Simulation summary

[GGA-PBEsol] Co5O8 (space group #216): E_form = -1.02 eV per atom
[GGA-PBE] VTiSi2 (space group #47): cell volume per atom = 13.8 A^3/atom
[DFT-LDA] ZrGeSiO6 (space group #3): computed minimum direct band gap = 4.541 eV
[DFT-LDA] Ba2AlTaO6 (space group Fm-3m), started as Fm-3m: cell volume per atom = 12.3 A^3/atom
[GGA-PBEsol] LaPd2 (space group P6/mmm), -2% biaxial strain in the (0001) plane: computed electronic band gap = 0.00 eV
[r2SCAN meta-GGA] cubic Cs3AlF6 (space group Fm-3m), -1% uniaxial strain along [111]: cell volume per atom = 19.8 A^3/atom; vs experiment: unstrained Cs3AlF6 (Fm-3m): volume 20.26 Å³/atom (diffraction)
[LDA (VWN)] antimony sulfide (Sb2S3) (space group #12), -4.5% [100] uniaxial strain, lateral dimensions fixed: computed electronic band gap = 0.62 eV; vs experiment: unstrained Sb2S3 (orthorhombic stibnite, Pnma): band gap 1.7 eV (single crystal, optical absorption)
[r²SCAN0] cubic STO, +1.5% axial strain in the [001] direction: computed electronic band gap = 4.21 eV; vs experiment: unstrained SrTiO3 (Pm-3m): band gap 3.2 eV (298 K)